Computed values

[GW (G₀W₀@r2SCAN)] orthorhombic MgHg2Se3 in Imm2, orthorhombic: theoretical smallest direct band-gap energy E_g,dir = 1.09 eV, QP renormalization factor Z_VBM = 0.73, renormalisation factor Z at the conduction-band minimum = 0.76, theoretical electronic band gap E_g with SOC included = 1.01 eV, theoretical spin-orbit-corrected direct band-gap energy = 1.01 eV
[r²SCAN] monoclinic InIr2O6 in P21/m, monoclinic: theoretical smallest direct band-gap energy E_g,dir = 0.11 eV, theoretical electronic band gap E_g with SOC included = 0.10 eV
[HSE] tetragonal magnesium tetraphosphide in P41212, tetragonal: theoretical smallest direct band-gap energy E_g,dir = 2.13 eV, theoretical electronic band gap E_g with SOC included = 2.12 eV
[HSE] rhombohedral LaZnSbS in R-3m, rhombohedral: theoretical smallest direct band-gap energy E_g,dir = 0.35 eV, theoretical electronic band gap E_g with SOC included = 0.12 eV, theoretical spin-orbit-corrected direct band-gap energy = 0.12 eV
[HSE] orthorhombic Mg2BiBr in Cmcm, orthorhombic: theoretical smallest direct band-gap energy E_g,dir = 1.72 eV, theoretical electronic band gap E_g with SOC included = 1.41 eV, theoretical spin-orbit-corrected direct band-gap energy = 1.41 eV
[HSE] monoclinic ZnGa2Te2Se2 in C2, monoclinic: theoretical smallest direct band-gap energy E_g,dir = 1.87 eV, theoretical electronic band gap E_g with SOC included = 1.56 eV, theoretical spin-orbit-corrected direct band-gap energy = 1.71 eV
[HSE] C10H18CaCl2F2N2O4 in P21: theoretical smallest direct band-gap energy E_g,dir = 6.25 eV, theoretical electronic band gap E_g with SOC included = 6.25 eV
[r2SCAN+rVV10] Na3PaSn2Te6 in C2/m: theoretical smallest direct band-gap energy E_g,dir = 0.84 eV, theoretical electronic band gap E_g with SOC included = 0.64 eV
[HSE] NaTlCuBr3 in P21/m: theoretical smallest direct band-gap energy E_g,dir = 3.46 eV, theoretical electronic band gap E_g with SOC included = 3.33 eV, theoretical spin-orbit-corrected direct band-gap energy = 3.33 eV
[HSE] tetragonal Pb2HfTiO6 in I4mm, tetragonal: theoretical smallest direct band-gap energy E_g,dir = 3.87 eV, theoretical electronic band gap E_g with SOC included = 3.13 eV, theoretical spin-orbit-corrected direct band-gap energy = 3.57 eV
[HSE] PbCl2-type BaBrCl in Pnma: theoretical smallest direct band-gap energy E_g,dir = 6.03 eV, theoretical electronic band gap E_g with SOC included = 5.89 eV
[GW (G₀W₀@r2SCAN)] LiSb3O8 in P21/c: theoretical smallest direct band-gap energy E_g,dir = 3.64 eV, QP renormalization factor Z_VBM = 0.77, renormalisation factor Z at the conduction-band minimum = 0.82, theoretical electronic band gap E_g with SOC included = 3.65 eV, theoretical spin-orbit-corrected direct band-gap energy = 3.65 eV
[HSE] orthorhombic VP4O12 in Pbcn, orthorhombic: theoretical smallest direct band-gap energy E_g,dir = 2.94 eV
[HSE] rhombohedral LiNbTeO6 in R3, rhombohedral: theoretical smallest direct band-gap energy E_g,dir = 4.26 eV, theoretical electronic band gap E_g with SOC included = 3.94 eV, theoretical spin-orbit-corrected direct band-gap energy = 4.26 eV
[HSE] rhombohedral PrHBrCl in R3m, rhombohedral (remark: 4f levels left out): theoretical smallest direct band-gap energy E_g,dir = 4.95 eV
[HSE] orthorhombic LiSr2BiS4 in Imma, orthorhombic: theoretical smallest direct band-gap energy E_g,dir = 2.72 eV, theoretical electronic band gap E_g with SOC included = 2.13 eV, theoretical spin-orbit-corrected direct band-gap energy = 2.14 eV
[r²SCAN] trigonal K2Li4UO6 in P-3m1, trigonal: theoretical smallest direct band-gap energy E_g,dir = 2.50 eV, theoretical electronic band gap E_g with SOC included = 2.06 eV
[HSE] RbY(SeO3)2 in Pnma: theoretical smallest direct band-gap energy E_g,dir = 5.78 eV, theoretical electronic band gap E_g with SOC included = 5.73 eV
[HSE] Ba2Pb(OH)6 in R-3: theoretical smallest direct band-gap energy E_g,dir = 4.50 eV, theoretical electronic band gap E_g with SOC included = 3.72 eV, theoretical spin-orbit-corrected direct band-gap energy = 4.23 eV
[r²SCAN] trigonal dipotassium hexafluorotitanate in P-3m1, trigonal: theoretical smallest direct band-gap energy E_g,dir = 5.49 eV
[HSE] rhombohedral NiMnCr2O6 in R3, rhombohedral: theoretical smallest direct band-gap energy E_g,dir = 2.99 eV
[HSE] tetragonal Fr2CuCl5 in I4mm, tetragonal: theoretical smallest direct band-gap energy E_g,dir = 1.33 eV, theoretical electronic band gap E_g with SOC included = 1.04 eV, theoretical spin-orbit-corrected direct band-gap energy = 1.30 eV
[HSE] rhombohedral SrBiIn2O6 in R3, rhombohedral: theoretical smallest direct band-gap energy E_g,dir = 1.31 eV, theoretical electronic band gap E_g with SOC included = 0.95 eV
[r²SCAN] tetragonal Hf2TiPt4Sb4 in I-42m, tetragonal: theoretical smallest direct band-gap energy E_g,dir = 1.29 eV, theoretical electronic band gap E_g with SOC included = 0.94 eV
[HSE] rhombohedral Cu2Cr3SbS8 in R-3m, rhombohedral: theoretical smallest direct band-gap energy E_g,dir = 0.26 eV
[r2SCAN+rVV10] monoclinic TlAgBaI4 in P21/m, monoclinic: theoretical smallest direct band-gap energy E_g,dir = 3.12 eV, theoretical electronic band gap E_g with SOC included = 2.68 eV
[r2SCAN+U] rhombohedral Mg2FeTaO6 in R3, rhombohedral: theoretical smallest direct band-gap energy E_g,dir = 3.05 eV, theoretical electronic band gap E_g with SOC included = 2.92 eV
[HSE] orthorhombic La3YTe6 in Pnnm, orthorhombic: theoretical smallest direct band-gap energy E_g,dir = 0.49 eV, theoretical electronic band gap E_g with SOC included = 0.29 eV, theoretical spin-orbit-corrected direct band-gap energy = 0.29 eV
[r²SCAN] trigonal rubidium aluminium molybdate in P-3m1, trigonal: theoretical smallest direct band-gap energy E_g,dir = 4.36 eV
[HSE] monoclinic C12H16Cl4N2Pd in C2/m, monoclinic: theoretical smallest direct band-gap energy E_g,dir = 3.55 eV, theoretical electronic band gap E_g with SOC included = 3.43 eV
[HSE] tetragonal CaCu2O4 in I41/a, tetragonal: theoretical smallest direct band-gap energy E_g,dir = 2.31 eV, theoretical electronic band gap E_g with SOC included = 2.27 eV
[HSE] anti-CdCl2-type dicesium oxide: theoretical smallest direct band-gap energy E_g,dir = 2.92 eV, theoretical electronic band gap E_g with SOC included = 2.26 eV [lab value: smallest direct gap 2.2 eV (powder, 4.2 K, optical absorption), band gap 2.1 eV (n-type, approximate)]